Computed values

| compound | symmetry | case | theory | result | experiment |
|---|---|---|---|---|---|
| TiMoH4 | P4/mmm, tetragonal | - | GGA-PBEsol | E_f -0.34 eV per atom | - |
| NaPaKr2Cl6 | Fm-3m, cubic | - | PBE0 | bandgap calculated with the PBE0 hybrid functional 4.99 eV | - |
| two-layer pseudowollastonite (CaSiO3) | C2/c | - | a learned potential, harmonic, on a structure that the potential relaxed and DFT didn't | MLIP-predicted lowest ω_opt(Γ) (< 0 if imaginary) 88 cm-1; ML-potential frequency of the top Gamma-point phonon excluding the LO shift 1189 cm-1; MLIP-predicted frequency of the softest cell-doubling mode (negative for an unstable mode) 69 cm-1; largest imaginary phonon frequency from a machine-learning potential (given as negative, 0 if none) 0 cm-1; maximum phonon frequency (machine-learning potential) 1200 cm-1; ⟨ω_ph⟩ (ML potential) 459 cm-1 | - |
| delafossite copper scandium oxide | R-3m, rhombohedral | temperature: 300 | Boltzmann equation in PET-MAD, on a structure that the potential relaxed and DFT didn't | mean phonon thermal conductivity κ_ph at 300 K from the Peierls-Boltzmann equation with a learned interatomic potential 24.45 W/m-K; κ_L along the highest-κ_L direction (BTE, MLIP, 300 K) 35.75 W/m-K; lowest principal lattice thermal conductivity (LTC) at 300 K from a phonon BTE calculation with a machine learning potential (MLP) 18.8 W/m-K; max-to-min anisotropy ratio of the phonon thermal conductivity at 300 K from BTE calculations with a machine-learned force field 1.90; average isotopically pure lattice thermal conductivity at 300 K (BTE, machine-learning potential) 24.97 W/m-K; average phonon linewidth-to-frequency ratio at 300 K from the Boltzmann transport equation with a machine-learned interatomic potential 1.4 % | - |
| ThOTe (thorium oxide telluride) | P4/nmm, tetragonal | - | rev-vdW-DF2 | net spin moment 0.00 μB per atom | - |
| UNi3B2 | P6/mmm, hexagonal | - | r²SCAN | calculated E_g 0.00 eV | - |
| Li3InTe2I2 | P4/mmm, tetragonal | - | r2SCAN+rVV10 | net spin moment 0.00 μB per atom | - |
| In3I2Cl | Cmcm, orthorhombic | - | r2SCAN+rVV10 | atomic volume 33.8 Å^3/atom | - |
| Sr2Cu2Br | P-6m2, hexagonal | - | GGA-PBEsol | phonon-limited electrical resistivity at 300 K in the lowest-resistivity direction 11.55 μΩ cm; ρ_max/ρ_min over crystal directions 245.76; phonon contribution to the electrical resistivity at 77 K (Ziman formula) 3.42 μΩ cm; phonon-limited temperature coefficient of resistivity α (300 K) 0.35 % per K; Drude relaxation time at 300 K 19.1 fs; plasma frequency (PBEsol) 3.85 eV | - |
| HoAlSiO | P4/nmm | - | GGA-PBEsol | atomic volume 16.8 Å^3/atom | - |
| Cu2GaRhO4 | R-3m | - | r²SCAN | net spin moment 0.00 μB per atom | - |
| Tl2Mn2O7 | Fd-3m | - | HSE | calculated E_g 1.25 eV | optical gap 1.6 eV (polycrystal, 295 K, interband onset of optical conductivity) |
| orthorhombic SiS2 | Ibam | gap: G0W0 | the Bethe-Salpeter equation (on r2SCAN's bands, from G0W0's gap) | calculated first bright exciton energy (based on the G0W0 gap) 5.17 eV | - |
| B2 ScMg | Pm-3m, cubic | - | anisotropic Eliashberg theory in PBEsol | superconducting critical temperature T_c (anisotropic Migdal–Eliashberg) 0.1 K | - |
| Cs2ZrSeCl4 | P4mm, tetragonal | - | PBE0 | net spin moment 0.00 μB per atom | - |
| NaSrSn | P63/mmc, hexagonal | - | r2SCAN+rVV10, from the optical spectrum | conduction-electron plasma energy 3.17 eV | - |